Simulation summary

α-SnO, freestanding sheet, 2 layers thick / DFT-LDA / IP 4.79 eV [lab value: SnO (P4/nmm): ionisation energy = 4.65 eV (film, p-type, measured in air, photoelectron spectroscopy in air)]
(101) LaMn₂Si₂ surface [I4/mmm], 3.8 Å slab / DFT (PBE) / work function φ 4.63 eV
(001) C49 ZrSi₂ surface, 9.2 Å slab / PET-OMAD-S (machine-learned potential) / surface energy 1.72 J/m2
Hg₃Al₂S₆ [R3], Sn substituting for Al (site 1 of 2), 1 out of 6 / RPBE / M_tot per cell 0.999 μ_B / maximum local spin moment 0.214 μ_B
Hf2Zr2CN3 [R-3m] / DFT (PBEsol) / D(E) averaged from about 0.4 eV below to about 0.4 eV above EF 0.278 states/eV per atom
Sn2PtSSe5 [Cm], sheet, 1 layer / HSE06 hybrid DFT (remark: doubtful) / conduction band minimum below the vacuum level 4.35 eV
InGaSSe [P-3m1], freestanding sheet, 2 layers thick / PBE+D3 / conduction band minimum below the vacuum level 4.58 eV
(001) W₂MoSi₆ surface [Immm], 19.4 Å slab / DFT (PBE) / D(E) averaged from about 0.2 eV below to about 0.2 eV above EF 0.345 states/eV per atom
SnC₃O₈ [C2], Ga substituting for C (site 1 of 2), 1 out of 6 / revTPSS / M_tot per cell 1 μ_B / maximum local spin moment 0.305 μ_B
HfVS₄ [C2/m], freestanding sheet, 2 layers thick / HSE06 hybrid DFT / maximum local spin moment 1.004 μ_B
(100) Ag₂SnTe₃ surface [Imm2], 9.1 Å slab / DFT (PBEsol) / computed bandgap 0.00 eV [lab value: bulk Ag2SnTe3 (phase not stated): band gap = 0.08 eV (electrical)]
LiAg3 [Pm-3m] / DFT (PBEsol) / mean atomic volume 16.0 A^3/atom
Sr3As4 [Fdd2], (010) surface, 4.4 Å film / SevenNet-l3i5 (machine-learned potential) / surface energy 0.45 J/m2
GeSb2Te4 [R3m], sheet, 1 layer / DFT-LDA / cleavage energy Ecl 0.34 J/m2
Ge₂SeTe [P2₁/m], freestanding sheet, 2 layers thick / rev-vdW-DF2 / IP 4.57 eV
RhCoPt₂ [C2/m] / MACE-MPA-0 (machine-learned potential) / min. optical phonon freq. at Γ (imag. as negative) 96.80 cm⁻¹
(100) Au₃CuSn₄ surface [C2/m], 11.0 Å slab / MACE-MPA-0 (machine-learned potential) / surface energy 0.68 J/m2
(110) GeSiO₄ surface [C222₁], 10.0 Å slab / DFT (PBE) / computed minimum direct band gap 3.897 eV
(001) LiAlSi surface [P4/nmm], 19.9 Å slab / DFT (PBE) / computed bandgap 0.00 eV
Al₂NP [R3m] / PET-OMat-S (machine-learned potential) / incompressibility 110 GPa
(110) FeCoPt₂ surface [Pmmm], 8.7 Å slab / BLYP / net magnetization 1.39 μB/atom
(11-20) h-MgO surface [P6₃/mmc], 3.5 Å slab / DFT-LDA / conduction band minimum below the vacuum level 2.49 eV [lab value: MgO (Fm-3m): electron affinity = 1 eV]
CoCuSi₄ [R-3m], Pd substituting for Cu, 1 out of 4 / r2SCAN meta-GGA / D(E) averaged from about 0.4 eV below to about 0.4 eV above EF 0.240 states/eV per atom
rock-salt PbTe [Fm-3m], (001) surface, 9.7 Å film / HSE06@PBE / IP 4.66 eV [lab value: PbTe (Fm-3m): ionisation energy = 5 eV (sum of gap and electron affinity)]
ScInGaN₃ [P3m1], neutral Ga self-interstitial, cell size N_atoms = 24 / DFT (PBE) / max. displacement of host atoms 0.443 angstrom
Ti3MoSi3Ge [Pmm2], Ga substituting for Si (site 3 of 3), under -2.4% of biaxial strain in the (001) plane (on the ordered crystal's own axes), 16.7% Ga / DFT (PBE) / D(E) averaged from about 0.4 eV below to about 0.4 eV above EF 0.643 states/eV per atom
CeCu₂Ge₂ [I4/mmm], Si substituting for Ge, 1 out of 10 / DFT (PBE) (remark: doubtful) / D(E) averaged from about 0.4 eV below to about 0.4 eV above EF 1.165 states/eV per atom / degree of spin polarisation around EF 56.32 %
Zr₂Br₇Cl [P1] / DFT-LDA / mixing enthalpy with respect to P2/c ZrCl₄ and P2/c ZrBr₄ 1.071 meV/atom
(10-10) wurtzite InP surface, 7.3 Å slab / HSE06@PBE / computed minimum direct band gap 1.765 eV [lab value: InP (P63mc): band gap = 1.42 eV (nanostructure, 300 K, photoluminescence)]
(10-11) T2-MgAl₂C₂ surface [P-3m1], 7.9 Å slab / PW91 / conduction band minimum below the vacuum level 2.01 eV
MgSiO₃ [C2/m] / r2SCAN meta-GGA / E_form -3.03 eV/atom [lab value: MgSiO3 (I): formation enthalpy = -1548.9 kJ/mol (298.15 K, HF solution calorimetry)]
W₂Se₃Te [C2/m], freestanding sheet, 1-layer-thick film / DFT-LDA (remark: doubtful) / IP 5.35 eV